| Crystal | Space group | Case | Functional | Result | experiment |
|---|---|---|---|---|---|
| monostrontium ruthenate | No. 166 | - | SevenNet-0 (machine-learned potential) | bulk modulus 110 GPa | SrRuO3 (orthorhombic perovskite, Pnma): bulk modulus 192 GPa (powder, 300 K, high-pressure XRD equation of state) |
| Ag8Cu | No. 164 | neutral native copper interstitial (Cu(i)), supercell of 36 atoms | HSE06 hybrid DFT | near-Fermi-level density of states (DOS, window half-width ≈ 0.4 eV) 0.232 states/eV per atom | - |
| Ta2NbSi3C6 | No. 156 | neutral niobium antisite on the silicon site (Nb(Si)) (site 1 of 3), supercell of 36 atoms | r2SCAN meta-GGA | avg. 1NN radial relaxation around the defect (+ outward, − inward) 0.141 angstrom; max. displacement of host atoms 0.191 angstrom | - |
| TaVGa | Imma | - | GGA-PBEsol | near-Fermi-level density of states (DOS, window half-width ≈ 0.4 eV) 0.748 states/eV per atom; Hill shear modulus 107.7 GPa; VRH Young's modulus 272.9 GPa; Hill-averaged Poisson ratio 0.267; longitudinal sound velocity vl (polycrystalline) 5.484 km s⁻¹; transverse elastic wave velocity in the polycrystal 3.093 km s⁻¹ | - |
| AgCuO2 | P63/mmc | Cd substituting for Cu, 1 in 8 | PBEsol+DMFT | largest paramagnetic-state d-shell local moment at long times 0.589 Bohr magnetons; largest instantaneous d-shell magnetic moment 0.987 Bohr magnetons | - |
| SrLa4Se5(110) surface | No. 139 | d_slab = 6.0 Å | HSE06 hybrid DFT | near-Fermi-level density of states (DOS, window half-width ≈ 0.2 eV) 0.370 states/eV per atom | - |
| chalcopyrite silver aluminum ditelluride | - | mercury-for-silver substitution (Hg(Ag)), site fraction 1/8 | HISS | computed gap between the highest occupied and lowest unoccupied levels 0.000 eV | - |
| aragonite CaCO3 | Pnma | (001) surface, 11.9 Å film | r2SCAN+D3(BJ) | EA 0.44 eV | - |